First-principles data

* C12H10Cl2HgN2O4 in P-1, P = 2 GPa: r²SCAN+D3(BJ) a-axis length 3.631 angstrom, lattice parameter b 6.202 angstrom, lattice constant c 14.22 angstrom, ρ_calc 2.777 g/cm^3, nearest-neighbor distance averaged over all atoms 1.262 angstrom, shortest bond length from N to its first coordination sphere 1.326 angstrom; vs experimental value: C12H10Cl2HgN2O4 (P-1): a = 3.83, b = 6.563, c = 14.583 Å (single crystal, 298 K, single-crystal X-ray diffraction, on the paper's own axes)